First-principles data

When a (111) slab of Au (4.7-Å-thick slab) is calculated with PBE+SOC, the work function is 5.32 eV. As measured, the (111) surface of Au (Fm-3m) has a work function of 5.31 eV ((111) face). We ran GGA-PBEsol on a slab cut parallel to the (100) plane of Na-Au compound Na2Au3 (about 7 Å thick, with silver in place of the outermost gold) and found that its work function is 3.77 eV.